Computed values

- Ge [P43212]: r²SCAN static dielectric constant 26.7; vs measured: Ge (phase not stated): static permittivity 16 (at 35 GHz)
- IrCoSi2 [#4]: r²SCAN volume 12.0 Å³/atom
- OsBiSb [#31]: PET-OMat-S+D3(BJ) (machine-learned potential) shear modulus (Hill average) 66.22 GPa, Young's modulus (Hill average) 168.9 GPa, Poisson's ratio (Hill average) 0.275, longitudinal speed of sound in a polycrystal 4.104 km/s, transverse speed of sound in a polycrystal 2.285 km/s, elastic Debye temperature 267.4 K
- KLaIn2I6 [#146]: GGA-PBEsol lowest optical phonon at the zone centre (negative if imaginary) 22.85 cm⁻¹, mean electronic relative permittivity 4.651, long-wavelength refractive index (mean over directions) 2.157
- V3Mo [Fm-3m]: r²SCAN volume 13.8 Å³/atom
- Cu3Sn [#221]: GGA-PBEsol bulk modulus 129 GPa; vs measured: Cu3Sn (Pmmn): bulk modulus 113.8 GPa (ultrasonic pulse-echo)
- Mo3Rh2Ni [P-6m2]: PBEsol+SOC density of states within about 0.2 eV of the Fermi level 0.947 states/eV per atom
- YZn3Co2 [#65]: PBEsol+SOC density of states within about 0.2 eV of the Fermi level 0.728 states/eV per atom, largest spin moment on one atom 1.047 μB, largest orbital moment on one atom, in size 0.056 μB
- Ge13C [#119], -1% equibiaxial strain in (001): HISS (remark: doubtful) calculated smallest direct gap 0.337 eV
- Zr5Mo2 [#139]: PET-OMAD-S (machine-learned potential) volume 19.8 Å³/atom
- Ca2Pt5AuAl4 [#65]: GGA-PBEsol lattice constant a 5.557 Å, lattice constant b 9.682 Å, lattice constant c 7.882 Å, density 10.65 g/cm³, mean distance to the nearest neighbour 2.639 Å, shortest distance from Au to its first shell of neighbours 2.593 Å
- Zn2Ga2Sn2Sb5As [#5]: r2SCAN+SOC formation energy -0.13 eV/atom
- K3AgBr2 [I4/mmm]: MS0 mean electron effective mass 0.53 m_e
- Rb4KH5 [#166]: PET-MAD-S 1.6+D3(BJ) (machine-learned potential) formation energy -0.28 eV/atom
- SrRuRhP2 [#119]: r²SCAN formation energy -1.09 eV/atom
- L12 HfPt3 [Pm-3m]: r²SCAN lowest optical phonon at the zone centre (negative if imaginary) 113.2 cm⁻¹
- NaHClBr [#8]: GGA-PBEsol (remark: without LO-TO splitting) highest zone-center phonon frequency 1202 cm-1
- Nb2RuMo [Pmmm]: HSE (remark: doubtful: it includes the strain energy of another functional's geometry) formation energy -0.16 eV/atom
- GaAlN2 [Pmmn], -2% biaxial strain in the (100) plane: PET-OMat-S+D3(BJ) (machine-learned potential) energy relative to the unstrained cell 13.97 meV/atom, mean in-plane stress, positive in tension -12.90 GPa
- PtRhAl2 [#119]: vdW-DF formation energy -0.85 eV/atom
- K2SnMg2Te4 [#12]: HSE calculated smallest direct gap 1.779 eV
- NiAuPb2 [#164]: SCAN density of states within about 0.2 eV of the Fermi level 0.518 states/eV per atom, mean Fermi velocity 7.358 10⁵ m/s
- Ta2MoIr [#225]: GGA-PBEsol formation energy -0.38 eV/atom
- SrZrP2O8 [P-3]: vdW-DF3-opt1 (remark: doubtful: this method may have relaxed the cell to another structure than the given one) hole mass (harmonic mean over directions) 2.288 m_e
- Sr2SCl2 [#164]: RPA@r2SCAN formation energy -2.68 eV/atom
- Ca2PbWO6 [#12]: GGA-PBEsol (remark: doubtful: the cell and its end members may not have kept one structure) energy of mixing from Ca3WO6 and Pb3WO6 in the C2/m structure 54.31 meV/atom
- Zr3TiO [#221]: WC calculated band gap 0.00 eV
- tetradymite-type Sb2SeTe2 [R-3m], at 4 GPa: r2SCAN+D3(BJ) lowest optical phonon at the zone centre (negative if imaginary) 53.42 cm⁻¹
- Cd2HfO4 [#12]: DFT-LDA formation energy -2.34 eV/atom
- Al2AsSb [#115], +1.2% equibiaxial strain in (001): HSE calculated band gap 1.35 eV
- CsKS [#216]: mBEEF mean electron effective mass 0.40 m_e
- LaLiOSe [#129]: r2SCAN+D3(BJ) hole mass (harmonic mean over directions) 0.647 m_e